Simulation summary

formula & symmetry & case & functional & remark & result & lab value \\
\hline
RaAg2SiS4 & P3_121 & - & HSE06 & - & computed minimum vertical gap between the valence and conduction bands 2.97 eV; computed SOC-corrected band gap 2.79 eV; mass per unit volume 5.05 g/cc; formation energy with respect to competing phases -41 meV per atom & - \\
magnesium zinc oxide (MgZn2O3) & Cmc2_1 & - & HSE06 & - & computed minimum vertical gap between the valence and conduction bands 3.46 eV & MgZn2O3 (alloy, P63mc): band gap = 3.99 eV (film, optical transmission) \\
perovskite CaOsO3(010) surface & - & - & r2SCAN & - & specific surface energy 1.3 J/m2 & - \\
Y12Ta2WTcO28 & P2 & - & r2SCAN & - & average volume per atom 13 Å^3/atom & - \\
Co-Cu-Ga compound Co3CuGa4 & Im-3m & (110) facet & the study of adsorption in HSE06+D4 (starting from r2SCAN+rVV10's structures) & - & energy change on hydrogen adsorption using the HSE06 hybrid functional with Grimme's D4 dispersion 0.01 eV & - \\
CaLaCe2Al3SiO12 & C2/c & - & r2SCAN+U & - & computed bandgap energy 1.9 eV & - \\
CuAlGeSiP4 & I-4 & - & r2SCAN & - & average volume per atom 19 Å^3/atom & - \\
iron aluminum vanadium oxide (Fe2AlV3O12) & Cmcm & - & r2SCAN+U & - & largest atomic magnetic moment 3.99 μ_B; net magnetization 0.00 T; energy gain of the FM state over the most stable alternative spin configuration -17 meV per magnetic atom & - \\
Cs2InRhTe2Se2 & P-3m1 & - & r2SCAN+rVV10 & - & net spin moment 0.0 μB/atom & - \\
ordered AlSb0.5As0.5 & Pmm2 & H at an interstitial site (H_i) & the study of a defect (r2SCAN+rVV10, against HSE06's band edges) & - & formation energy of the defect with the Fermi level at mid-gap, under growth conditions that favour it 1.21 eV & - \\
NiFe5O9 & P-1 & - & r2SCAN+U & - & net spin moment 0.4 μB/atom & - \\
Ti3Nb2Ru2 & R-3m & (10-17) surface & r2SCAN & - & electron work function 4.5 eV & - \\
gold gallium telluride (AuGaTe2) & P-4m2 & - & r2SCAN+rVV10 & - & modulus of rigidity (G) 17 GPa; Young's modulus 46 GPa & - \\
Zn8FeGa3O9N3 & P1 & (010) surface & r2SCAN & on the ZnO side of (010), with the saddle 1.19 eV below the gas & dissociative adsorption barrier of gas-phase H2O (r2SCAN) 0.00 eV & - \\
Sc2MoO6 & P321 & - & DD-r2SCANH with spin-orbit coupling & - & smallest vertical gap relative to the band gap E_g, both from DD-r2SCANH 0.12 eV & - \\
sodium yttrium ruthenium silicide (NaYRu3Si3) & P4/nmm & - & r2SCAN & - & formation energy from the elements -0.8 eV/atom & - \\